Calculated properties

Formula, Symmetry, Case, Theory, Remark, Result, experiment
Cs2FeBrF6, #139, antiferromagnetic order between adjacent (101) planes, LDA+U, -, magnetic moment per atom 0.00 μ_B/atom, -
In2AlB2N5, #160, -, PET-OMat-S (machine-learned potential), -, E_f -0.18 eV atom⁻¹, -
Hf2FeCoNi2GaAl, #25, -, PBEsol+DMFT, -, maximum long-time d-shell magnetic moment in the paramagnetic phase 0.669 μB; maximum short-time (τ = 0) d-shell moment 1.775 μB; quasiparticle mass renormalization 1.650, -
niobium monosulfide (NbS), #187, "biaxial ε_∥ = +2.25%, (0001) plane", SG4, -, V/N 15.5 Å³ per atom, unstrained NbS (P-6m2): volume 15.55 Å³/atom (diffraction)
BaCaPCl, R3m, -, PET-MAD-S 1.6 (machine-learned potential), -, E_f -1.94 eV atom⁻¹, -
SNF, #114, pressurized to 1 GPa, mBJ, -, calculated minimum direct band gap 5.056 eV, -
CoAu7 intermetallic, #139, -, r²SCAN, -, density of electronic states g(E) within roughly 0.4 eV on either side of the Fermi level 0.533 states/eV per atom; largest single-site spin moment (m_max) 2.227 μB, -
Ca2Cu5Al2 intermetallic, #123, -, LDA, -, lowest q = 0 optical phonon frequency ν_opt (minus sign if imaginary) -67.44 cm-1, -
VMo2TaS8 (vanadium molybdenum tantalum sulfide), #156, -, HSE06, doubtful: it includes the strain energy of another functional's geometry, E_f -0.99 eV atom⁻¹, -
L21 Ni2CuSn, -, [001] axis strained uniaxially by +0.75%, r²SCAN, -, mass per unit volume 9.582 g/cm³; mean nearest-neighbour distance 2.565 angstrom; shortest Cu nearest-neighbour distance 2.565 angstrom; maximum first-shell Cu–neighbour separation r_max 2.565 angstrom; average lateral strain -0.365 %, -
Mn2AuCuN (manganese gold copper nitride), #123, -, PET-OMat-S (machine-learned potential), -, E_f -0.15 eV atom⁻¹, -
WOs2Ga intermetallic, #123, -, MACE-MPA-0 (machine-learned potential), -, V/N 14.5 Å³ per atom, -
CsSrCO3F, #187, "biaxial ε_∥ = -1%, (11-20) plane", LDA, -, m_e* 0.49 m_0, -
RbSrCl3, R-3, -, GGA-PBEsol, -, E_f -2.31 eV atom⁻¹, -
C7H3ClN2O2, #2, [010] axis strained uniaxially by -1.6%, DD-RSH-CAM, -, calculated minimum direct band gap 5.858 eV, -
HfPt2Se5Te, #156, -, rVV10, -, V/N 24.1 Å³ per atom, -
full-Heusler MnCo2Si, -, "biaxial ε_∥ = +1%, (111) plane", GGA-PBEsol, -, density of electronic states g(E) within roughly 0.2 eV on either side of the Fermi level 0.306 states/eV per atom; ⟨v_F⟩ 5.130 10⁵ m/s; degree of spin polarisation around E_F 98.32 %; largest single-site spin moment (m_max) 2.951 μB; ΔE vs. the undeformed cell 3.322 meV atom⁻¹; mean in-plane normal stress in the tension-positive convention 4.924 GPa, "unstrained MnCo2Si (Heusler, Fm-3m): ordered moment 3.57 μB (for Mn)"
Pt4CoRuCu8 intermetallic, #10, -, MACE-MPA-0 (machine-learned potential), -, E_f -0.02 eV atom⁻¹, -
Ag2TiS3 (silver titanium sulfide), #9, -, r²SCAN, -, orientationally averaged effective hole mass (harmonic average) 1.119 m_0, -
YNiZn4 intermetallic, #216, -, r²SCAN, -, optical reflectance for 589 nm light 63.20 %; refractive index at 589 nm 3.303; imaginary refractive index (589 nm) 4.169; refractive index at 193 nm 0.987; imaginary refractive index (193 nm) 1.690, -
ordered EuS0.5Te0.5, #123, [100] axis strained uniaxially by +1%, SevenNet-l3i5 (machine-learned potential), -, ΔE vs. the undeformed cell 0.475 meV atom⁻¹; uniaxial stress (tension positive) 0.494 GPa, -
ordered Cs0.5Na0.5Br, #129, "biaxial ε_∥ = -1.5%, (001) plane", HSE06, -, strain perpendicular to the (001) plane 0.624 %, -
V2Cr2Al5 intermetallic, #71, "biaxial ε_∥ = -1%, (001) plane", LDA, -, density of electronic states g(E) within roughly 0.2 eV on either side of the Fermi level 1.039 states/eV per atom; largest single-site spin moment (m_max) 0.000 μB, -
Cs2CdGeTe4, I-42m, -, SCAN, -, calculated minimum direct band gap 1.470 eV, -
MnAl2Ge (manganese aluminum germanide), #63, antiferromagnetic order between adjacent (001) planes, MS1, -, magnetic moment per atom 0.00 μ_B/atom, -
MnCo3Pd intermetallic, #44, "biaxial ε_∥ = -3.6%, (010) plane", MACE-MPA-0 (machine-learned potential), -, ΔE vs. the undeformed cell 11.03 meV atom⁻¹; mean in-plane normal stress in the tension-positive convention -5.130 GPa, -
C2I4O2Pt2, #15, "biaxial ε_∥ = +0.8%, (010) plane", rVV10, -, V/N 28.4 Å³ per atom, -
Na2O, Fd-3m, +2% biaxial strain in the (111) plane, r2SCAN0, -, calculated minimum direct band gap 3.186 eV; ΔE vs. the undeformed cell 2.515 meV atom⁻¹; mean in-plane normal stress in the tension-positive convention 0.462 GPa, -
Ba3NiO4 (barium nickel oxide), #167, [0001] axis strained uniaxially by +2%, SOGGA11-X, -, magnetic moment per atom 0.25 μ_B/atom, -
Co2Te (cobalt telluride), #63, -, optB86b-vdW, -, magnetic moment per atom 0.74 μ_B/atom, -
CsBiCl6, R-3m, -, LDA, -, calculated electronic band gap 0.49 eV, -
Co5CuIn6 intermetallic, #65, -, HSE06, -, magnetic moment per atom 0.63 μ_B/atom, -